Calculated properties

SrNi₂Si₂N [I4/mmm] by PET-OMat-S (machine-learned potential) => lowest optical-branch frequency at the BZ center (negative for an imaginary mode) 132.0 cm^-1
TiNi₄ (110) surface [I4/m], 7.9 Å thin film by DFT-PBEsol => surface energy γ 2.75 J/m²
Hf5Si3 [P-31m], Sr substituting for Hf (15-fold site), 1 in 30 by DFT-HSE06 => density of states within about 0.4 eV of the Fermi energy 0.368 states/eV per atom
Ta₅Ni₄P₄ [P-1], neutral vacancy on the nickel sublattice, cell size N_atoms = 26 by DFT-r2SCAN => average outward movement of the atoms coordinating the defect site -0.076 angstrom, displacement d_max of the most displaced host atom 0.083 angstrom
Ca₂Ag (100) surface [I4/mmm], 9.2 Å thin film by DFT-PBEsol (remark: doubtful) => density of states within about 0.2 eV of the Fermi energy 0.861 states/eV per atom
NiCl₂ [P6₃mc], antimony substituting for nickel, substitution level 1/18 by vdW-DF-cx+U => net spin magnetic moment per cell 33 Bohr magnetons, highest spin magnetic moment among all atomic sites 1.661 Bohr magnetons
Sc3Ir2Sn [P4/mmm] by DFT-PBEsol => lowest optical-branch frequency at the BZ center (negative for an imaginary mode) 63.34 cm^-1
Zr₅TaGe₄ [P4/m], neutral germanium interstitial, cell size N_atoms = 30 by DFT-PBEsol => density of states within about 0.4 eV of the Fermi energy 0.505 states/eV per atom
KNa₂Au₃As₂ [R-3m] by PET-OMAD-S+D3(BJ) (machine-learned potential) => mean atomic volume 21.8 Å³ per atom
Cu3Si2 [R-3m] by N12 => density of states within about 0.2 eV of the Fermi energy 0.262 states/eV per atom
Ta3Al [Pm-3n] by DFT-PBEsol => density of states within about 0.4 eV of the Fermi energy 1.176 states/eV per atom
CaMgIn [I4/mmm], neutral oxygen in an interstitial position, cell size N_atoms = 30 by DFT-PBEsol => density of states within about 0.4 eV of the Fermi energy 0.639 states/eV per atom
MgNiO₃ (0001) surface [R-3], 18.0 Å thin film by DFT-r2SCAN => surface energy γ 1.00 J/m²
Nb₉SeS₈ [Cc], intermediate pair configuration by SCAN+rVV10 => density of states within about 0.4 eV of the Fermi energy 0.592 states/eV per atom
CoNiGe (100) surface [Pmc2₁], 9.4 Å thin film by DFT-PBEsol => density of states within about 0.2 eV of the Fermi energy 0.913 states/eV per atom, spin polarization P close to the Fermi level -28.64 %, highest spin magnetic moment among all atomic sites 1.285 Bohr magnetons
CaPtGa₂ (010) surface [Cmcm], 5.0 Å thin film by DFT-r2SCAN => WF 2.90 eV
La₂NiAu₂ [C2/m] by DFT-r2SCAN => mean atomic volume 24.2 Å³ per atom
CrN2 [P63/mmc], neutral O interstitial, 54-atom cell by DFT-HSE06 => theoretical maximum bandgap in the neighbourhood of the Fermi energy 0.565 eV, theoretical E_LUMO − E_HOMO 0.565 eV
Ti₃PdAl₂ [Cmmm], gold substituting for palladium, substitution level 1/6 by DFT-r2SCAN => length of lattice vector a 3.834 angstrom, unit cell dimension b 11.81 angstrom, cell length c 4.178 angstrom, average bond length at the dopant site (12 nearest neighbors) 2.828 angstrom, relative change in volume per atom 0.375 %
Ni₂Al [Pnma] by EAM (force field) => bulk modulus B0 80 GPa
MgMnBr₆ [P-1] by DFT-PBEsol (remark: doubtful: it relaxed to a cell whose proportions differ from the given one's by over 8%) => mean atomic volume 25.1 Å³ per atom
ScTi₃ [P6₃/mmc], neutral vacancy on the titanium sublattice, cell size N_atoms = 24 by DFT-r2SCAN => average outward movement of the atoms coordinating the defect site 0.018 angstrom, displacement d_max of the most displaced host atom 0.216 angstrom
Zr₂Al₃ [Fdd2] by WC (remark: doubtful: it includes the strain energy of another functional's geometry) => formation energy per atom -0.53 eV per atom [measured: formation enthalpy = -298 kJ/mol (orthorhombic Al3Zr2 type (oF40), 298 K, solution calorimetry in liquid Al)]
Mg₇Sn [I4/mmm] by optB88-vdW => density of states within about 0.2 eV of the Fermi energy 0.362 states/eV per atom
RbBaHgBi (110) surface [F-43m], 11.9 Å thin film by MS-PBEl (remark: doubtful: it includes the strain energy of another functional's geometry) => surface energy γ 0.22 J/m²
Sc₃Ir₂Co (010) surface [Cmmm], 13.4 Å thin film by DFT-HSE06 => theoretical band gap 0.00 eV
BaPt₂Zn₂ (100) surface [I4/mmm], 10.8 Å thin film by DFT-HSE06 => theoretical band gap 0.00 eV
Mn2Fe5Co [I4mm], (100) surface, 7.9 Å film by DFT-HSE06 (remark: doubtful) => WF 4.69 eV
Ti2WRh [P4/mmm], (110) surface, 6.6 Å film by DFT-r2SCAN => WF 4.53 eV
ZrSn₂S₂Se₄ [C2/m] by HSE06+D3 => average layer spacing d_avg 6.300 angstrom
AlIn₂Se₃ [P1], freestanding sheet, 1 monolayer by HSE06+D3 => theoretical band gap 2.79 eV
4Hb-TaSe₂ [P6₃/mmc], aluminum substituting for tantalum (site 1 of 2), substitution level 1/12 by r2SCAN+D3(BJ)-ATM+SOC => density of states within about 0.4 eV of the Fermi energy 0.495 states/eV per atom